Lattice constant c: theory against experiment

### α2-Ti3Ga
| source | value | notes |
|---|---|---|
| GGA-PBEsol | 4.592 Å | calculated |
| r²SCAN | 4.619 Å | calculated |
| experiment | 4.635 Å | D0_19 (Ni3Sn type) |
| experiment | 4.64 Å | D0_19 (Ni3Sn type) |

### scheelite-type CaMoO4
| source | value | notes |
|---|---|---|
| GGA-PBE | 11.57 Å | calculated |
| LDA | 11.07 Å | calculated |
| r²SCAN | 11.38 Å | calculated |
| experiment | 11.42 Å | powellite, natural mineral |
| experiment | 11.43 Å | scheelite, 298 K, X-ray diffraction |

### Ta3Ge (I-4)
| source | value | notes |
|---|---|---|
| r²SCAN | 5.158 Å | calculated |
| experiment | 5.153 Å | Fe3P type, X-ray powder diffraction |
| experiment | 5.16 Å | high-temperature, Fe3P type |

### ErCo3B2 (P6/mmm)
| source | value | notes |
|---|---|---|
| GGA-PBEsol | 2.943 Å | calculated |
| experiment | 3.029 Å | 298 K |

### KBrF4 (I4/mcm)
| source | value | notes |
|---|---|---|
| HSE | 11.2 Å | calculated |
| GGA-PBEsol | 11.11 Å | calculated |
| r²SCAN | 11.06 Å | calculated |
| experiment | 11.1 Å | powder neutron diffraction |
| experiment | 11.103 Å | KBrF4 type |
| experiment | 11.051 Å | single crystal, 100 K, single-crystal X-ray diffraction |

### BaGe7P12 (R-3)
| source | value | notes |
|---|---|---|
| HSE | 9.342 Å | calculated |
| r²SCAN | 9.338 Å | calculated |
| experiment | 9.247 Å | powder X-ray diffraction |

### LiSbO3 (R-3)
| source | value | notes |
|---|---|---|
| GGA-PBEsol | 14.45 Å | calculated |
| r²SCAN | 14.44 Å | calculated |
| GGA-PBE | 14.78 Å | calculated |
| experiment | 14.57 Å | powder |

### EuSi2 (I41/amd)
| source | value | notes |
|---|---|---|
| GGA-PBEsol | 13.71 Å | calculated |
| GGA-PBE | 13.7 Å | calculated |
| experiment | 13.66 Å | α-ThSi2 type |

### Ba2Mn2Sb2O (P63/mmc)
| source | value | notes |
|---|---|---|
| GGA-PBE | 20.11 Å | calculated |
| GGA-PBEsol | 19.65 Å | calculated |
| experiment | 20.04 Å | diffraction |

### SrZn2Sb2 (P-3m1)
| source | value | notes |
|---|---|---|
| GGA-PBEsol | 7.607 Å | calculated |
| r²SCAN | 7.737 Å | calculated |
| GGA-PBE | 7.738 Å | calculated |
| experiment | 7.716 Å | polycrystal, powder X-ray diffraction |
| experiment | 7.721 Å | polycrystal |

### defect chalcopyrite CdGa2Te4 (I-4)
| source | value | notes |
|---|---|---|
| GGA-PBEsol | 11.79 Å | calculated |
| GGA-PBE | 12.01 Å | calculated |
| LDA | 11.71 Å | calculated |
| experiment | 11.81 Å | defect chalcopyrite, 298 K |
| experiment | 11.7 Å | defect chalcopyrite, 298 K |
| experiment | 11.8 Å | - |

### C14 ScRu2
| source | value | notes |
|---|---|---|
| GGA-PBE | 8.628 Å | calculated |
| r²SCAN | 8.63 Å | calculated |
| experiment | 8.525 Å | MgZn2 type (C14) |

### Cs3As (P63cm)
| source | value | notes |
|---|---|---|
| GGA-PBEsol | 11.06 Å | calculated |
| PBE0 | 11.28 Å | calculated |
| GGA-PBE | 11.41 Å | calculated |
| experiment | 11.147 Å | 293 K, diffraction |

### Sr3MnN3 (P63/m)
| source | value | notes |
|---|---|---|
| r²SCAN | 5.261 Å | calculated |
| GGA-PBEsol | 5.183 Å | calculated |
| experiment | 5.298 Å | - |

### SrCuF4 (I4/mcm)
| source | value | notes |
|---|---|---|
| r²SCAN | 10.59 Å | calculated |
| experiment | 10.672 Å | KBrF4 type |

### LaBi2O4I (P4/mmm)
| source | value | notes |
|---|---|---|
| r²SCAN | 9.775 Å | calculated |
| experiment | 9.656 Å | diffraction |